rhombohedral Ti<sub>8</sub>C<sub>4</sub>O<sub>3</sub> in R-3m
functional: r²SCAN
modulus of rigidity: 136 GPa
Young modulus: 337 GPa

Pt4Te3Br4 in P-1
functional: HSE06+D3
calculated energy band gap: 1.23 eV

tetragonal HfHoGe in P4/nmm
functional: r²SCAN
Wulff shape elongation: 1
equilibrium crystal shape (ECS) flatness: 1.65
Wulff area ratio A<sub>hkl</sub>/A<sub>total</sub> for the dominant form: 40.1 %
⟨γ⟩_Wulff: 1.28 J/m2
formation energy at a particle size of 5 nm: -0.500 eV per atom
sphericity of the equilibrium crystal shape: 0.88

tetragonal Hf<sub>4</sub>LiN<sub>5</sub> in I4/m
functional: r2SCAN+rVV10
heat of formation: -1.93 eV per atom

otavite (CdCO3) in R-3c
functional: HSE06
calculated energy band gap: 4.83 eV

β-Co<sub>2</sub>As<sub>2</sub>O<sub>7</sub> in C2/m
functional: r²SCAN
net magnetic moment μ: 0.00 μB per atom

tetragonal AgKO in I4/mmm
functional: r²SCAN
modulus of rigidity: 14 GPa
Young modulus: 37 GPa

SbO(AsO4) in P212121
functional: r²SCAN
V/N: 14.2 Å^3/atom
experimental value: volume = 14.04 Å³/atom (diffraction)

tetragonal Sn<sub>2</sub>CdMgP<sub>4</sub> (105) surface in I-4
functional: r2SCAN+rVV10
remark: may be polar
specific surface energy: 1.02 J/m2

cubic Cd<sub>3</sub>MgTe<sub>4</sub> in P-43m, O<sub>i</sub>
functional: r2SCAN+rVV10
binding energy for single-O insertion: 0.88 eV
effective volume of one added oxygen atom: 13.7 Å³
net cell magnetic moment change ΔM for one added O atom: 0.00 Bohr magnetons

monoclinic FeMnSi<sub>2</sub> in P2<sub>1</sub>
functional: r²SCAN
mean formation energy of a set of vacancies: 1.13 eV

orthorhombic WMg<sub>3</sub>N<sub>4</sub> in Pmn2<sub>1</sub>
functional: derived from HSE06, and from the study of self-trapping (r2SCAN, with the carrier's self-interaction removed), with any spin-orbit correction
calculated self-trapped electron level above the VBM (any SOC correction included in the gap): 3.77 eV

VLuO<sub>3</sub> perovskite
functional: r2SCAN+U
calculated minimum vertical gap between the valence and conduction bands: 1.05 eV
calculated fundamental gap including spin–orbit effects: 1.03 eV

ScWN2 in P-1
functional: r2SCAN+rVV10
heat of formation: -1.35 eV per atom

tetragonal CuHfGeAs in P4/nmm
functional: r²SCAN
V/N: 16.3 Å^3/atom

monoclinic Nb<sub>6</sub>C<sub>5</sub> in C2/m, N<sub>i</sub>
functional: r²SCAN
binding energy for single-N insertion: 0.97 eV
effective volume of one added nitrogen atom: -0.1 Å³
net cell magnetic moment change ΔM for one added N atom: 0.00 Bohr magnetons

Fe5Ge2 in C2/m
functional: r²SCAN
mean formation energy of a set of vacancies: 0.56 eV

orthorhombic Dy<sub>2</sub>Se<sub>3</sub> (100) surface in Pnma
functional: r2SCAN+rVV10
specific surface energy: 0.76 J/m2

Co2CuSn in I4/mmm
functional: r²SCAN
highest magnetic moment on any atom: 1.44 Bohr magnetons
saturation magnetization: 0.00 T
magnitude of the spin polarisation of the Fermi-level density of states: 0.00 %
E(lowest non-FM order) − E(FM): -63 meV per magnetic atom

monoclinic ZnMg<sub>2</sub>S<sub>3</sub> in Cc
functional: r2SCAN+rVV10
minimum energy separation to the next conduction band for states near the CBM: 1.08 eV
lightest principal electron mass: 0.26 m0
electron effective mass in the heaviest direction: 0.27 m0
absolute CBM offset between spin channels: 0.00 eV
energy separation to the next conduction band at the CBM: 1.19 eV
minimum VB1–VB2 splitting over states near the VBM: 0.00 eV

tetragonal Pr<sub>2</sub>CaTe<sub>4</sub> (001) surface in I-42d
functional: band alignment in G0W0 (on r2SCAN's bands)
remark: about 0.5 eV less on a face of like energy; 4f levels left out
G₀W₀ ionisation potential (IP): 5.39 eV
G0W0 electron affinity: 3.25 eV
G0W0 valence band offset (hole barrier) from rutile TiO<sub>2</sub>: -2.78 eV
minimum band offset relative to rutile TiO<sub>2</sub> (G0W0): -2.78 eV

hexagonal beta-CuSCN
functional: r²SCAN
volumetric mass density: 2.98 g/cm^3
energy above the lowest-energy combination of other phases: 286 meV/atom
cohesive energy E<sub>c</sub>: 4.68 eV per atom
experimental value: CuSCN (phase not stated): density = 2843 kg/m³ (298 K)

orthorhombic Cd<sub>2</sub>TeS (120) surface in Pna2<sub>1</sub>
functional: r2SCAN+rVV10
specific surface energy: 0.41 J/m2

triclinic MoVCrO<sub>7</sub> in P-1
functional: r2SCAN+U
net magnetic moment μ: 0.00 μB per atom